Simulation summary

LDA gives Si5C2Ge3 [I-4m2] a density of electronic states g(E) within roughly 0.2 eV on either side of the Fermi level of 0.130 states/eV per atom.
BLYP gives SrAuSi3 [I4mm] a density of electronic states g(E) within roughly 0.2 eV on either side of the Fermi level of 0.244 states/eV per atom.
LDA gives the (111) surface plane of Ag (silver) (4.8 Å film) a density of electronic states g(E) within roughly 0.2 eV on either side of the Fermi level of 0.286 states/eV per atom.
PBE gives LiRuGa2 [Fm-3m] a density of electronic states g(E) within roughly 0.2 eV on either side of the Fermi level of 0.426 states/eV per atom and a mean Fermi velocity ⟨vF⟩ of 7.012 10⁵ m/s.
LDA predicts that the (10-10) surface plane of breithauptite (nickel antimonide) [P6_3/mmc] (10.2 Å film) has a density of electronic states g(E) within roughly 0.2 eV on either side of the Fermi level of 0.629 states/eV per atom.
r2SCAN gives the (010) surface of Ag2CuAl [Cm] (8.9 Å film) a density of electronic states g(E) within roughly 0.2 eV on either side of the Fermi level of 0.310 states/eV per atom.
PBE predicts that BaSi2 (barium disilicide) [P6/mmm] has a density of electronic states g(E) within roughly 0.2 eV on either side of the Fermi level of 0.549 states/eV per atom.
PBE gives the (100) surface plane of SrNi2Ge2 (strontium nickel germanide) [I4/mmm] (4.2 Å film) a density of electronic states g(E) within roughly 0.2 eV on either side of the Fermi level of 0.619 states/eV per atom.
PBE gives the (001) surface plane of rutile vanadium dioxide (7.1 Å film) a density of electronic states g(E) within roughly 0.2 eV on either side of the Fermi level of 0.453 states/eV per atom, a spin polarisation of the electronic states near the Fermi level of 95.17 % and a largest local spin magnetic moment μ_spin of 0.741 μ_B.
PBE gives tetragonal lanthanum dicarbide [I4/mmm] a density of electronic states g(E) within roughly 0.2 eV on either side of the Fermi level of 0.345 states/eV per atom and a mean Fermi velocity ⟨vF⟩ of 7.210 10⁵ m/s.
PBE predicts that the (010) surface plane of GaAlSb2 (gallium aluminum antimonide) [Cm] (5.5 Å film) has a density of electronic states g(E) within roughly 0.2 eV on either side of the Fermi level of 0.262 states/eV per atom.
PBEsol predicts that the (100) surface plane of SrCu2Sb2 (strontium copper antimonide) [P4/nmm] (9.1 Å film) has a density of electronic states g(E) within roughly 0.2 eV on either side of the Fermi level of 0.421 states/eV per atom.
PBE gives the (10-10) surface plane of NiAs-type vanadium phosphide [P6_3/mmc] (8.0 Å film) a density of electronic states g(E) within roughly 0.2 eV on either side of the Fermi level of 0.912 states/eV per atom.
r2SCAN gives CoNiCu intermetallic [I4mm] a density of electronic states g(E) within roughly 0.2 eV on either side of the Fermi level of 0.680 states/eV per atom, a mean Fermi velocity ⟨vF⟩ of 3.941 10⁵ m/s, a spin polarisation of the electronic states near the Fermi level of -61.17 % and a largest local spin magnetic moment μ_spin of 1.958 μ_B.
rVV10 predicts that PdTa2S5Se [Cm] (remark: doubtful: the k-mesh, or the interpolation on it, may be too coarse) has a density of electronic states g(E) within roughly 0.2 eV on either side of the Fermi level of 0.144 states/eV per atom.
PBE gives the (101) surface plane of Rh2Cu intermetallic [I4/mcm] (3.7 Å film) a density of electronic states g(E) within roughly 0.2 eV on either side of the Fermi level of 1.616 states/eV per atom and a largest local spin magnetic moment μ_spin of 0.001 μ_B.
PBEsol gives the (11-20) surface plane of MoP (molybdenum phosphide) [P6_3/mmc] (6.4 Å film) a density of electronic states g(E) within roughly 0.2 eV on either side of the Fermi level of 0.872 states/eV per atom.
PBEsol predicts that the (100) surface plane of LaTiSi2 (lanthanum titanium silicide) [Pmn2_1] (9.3 Å film) has a density of electronic states g(E) within roughly 0.2 eV on either side of the Fermi level of 0.764 states/eV per atom.
WC predicts that ScHf4N5 (scandium hafnium nitride) [I4/m] has a density of electronic states g(E) within roughly 0.2 eV on either side of the Fermi level of 0.262 states/eV per atom.
revPBE predicts that the (010) surface plane of ZrTiSi4 (zirconium titanium silicide) [Amm2] (9.0 Å film) has a density of electronic states g(E) within roughly 0.2 eV on either side of the Fermi level of 0.491 states/eV per atom.
PBE predicts that the (001) surface plane of Ni3Al4 intermetallic [C2/m] (13.6 Å film) has a density of electronic states g(E) within roughly 0.2 eV on either side of the Fermi level of 0.505 states/eV per atom.
LDA gives a sheet of HfSnSe4 [P2/m] (1 layer) a density of electronic states g(E) within roughly 0.2 eV on either side of the Fermi level of 0.207 states/eV per atom.
PBE predicts that the (110) surface of GeNiSi [F-43m] (3.9 Å film) has a density of electronic states g(E) within roughly 0.2 eV on either side of the Fermi level of 0.461 states/eV per atom.
LDA gives TaSTe [R3m] a density of electronic states g(E) within roughly 0.2 eV on either side of the Fermi level of 0.902 states/eV per atom and a mean Fermi velocity ⟨vF⟩ of 2.325 10⁵ m/s.
LDA gives a thin (311)-oriented layer of Au (gold) (about 9 Å thick) a density of electronic states g(E) within roughly 0.2 eV on either side of the Fermi level of 0.323 states/eV per atom.
LDA gives the (11-20) surface of Si2CGe [R3m] (8.5 Å film) a density of electronic states g(E) within roughly 0.2 eV on either side of the Fermi level of 0.201 states/eV per atom.
r2SCAN+rVV10 predicts that the (100) surface plane of CoPtGe2 (cobalt platinum germanide) [Pmn2_1] (3.6 Å film) has a density of electronic states g(E) within roughly 0.2 eV on either side of the Fermi level of 0.852 states/eV per atom.
r2SCAN gives the (110) surface plane of HgLi3 intermetallic [Fm-3m] (6.9 Å film) a density of electronic states g(E) within roughly 0.2 eV on either side of the Fermi level of 0.510 states/eV per atom.
PBEsol predicts that NiFe intermetallic [P-6m2] has a density of electronic states g(E) within roughly 0.2 eV on either side of the Fermi level of 0.938 states/eV per atom, a mean Fermi velocity ⟨vF⟩ of 3.187 10⁵ m/s, a spin polarisation of the electronic states near the Fermi level of -39.80 % and a largest local spin magnetic moment μ_spin of 2.332 μ_B. Experimentally, NiFe (alloy, Fm-3m) has an ordered moment of 2.6 μB (for Fe, neutron diffuse scattering).
PBEsol gives the (100) surface plane of PrNi2B2C [I4/mmm] (3.6 Å film) a density of electronic states g(E) within roughly 0.2 eV on either side of the Fermi level of 1.623 states/eV per atom, a spin polarisation of the electronic states near the Fermi level of 69.69 % and a largest local spin magnetic moment μ_spin of 1.928 μ_B.
LDA gives the (311) surface plane of Cu (copper) (4.3 Å film) a density of electronic states g(E) within roughly 0.2 eV on either side of the Fermi level of 0.347 states/eV per atom.
PBE predicts that the (010) surface plane of NbRu3Al2 intermetallic [Cmmm] (12.7 Å film) has a density of electronic states g(E) within roughly 0.2 eV on either side of the Fermi level of 0.446 states/eV per atom.